{"formula": "tetragonal GeO2", "xc": "HSE06", "calculated minimum direct band gap [eV]": 3.74, "calculated band gap with SOC [eV]": 3.74, "lab value": "band gap 4.68 eV (rutile, 10 K, optical absorption), band gap 4.68 eV (rutile)"}
{"formula": "CoO3Ti", "sg": "R3c", "xc": "HSE06", "calculated minimum direct band gap [eV]": 3.38}
{"formula": "C2S2Si3", "sg": "P4_2/nmc", "xc": "HSE06", "calculated minimum direct band gap [eV]": 1.61}
{"formula": "PtSSi", "sg": "P2_13", "xc": "HSE06", "calculated minimum direct band gap [eV]": 2.24, "calculated band gap with SOC [eV]": 2.00, "density [g/cm3]": 8.80, "decomposition energy (negative if stable) [meV atom⁻¹]": 36}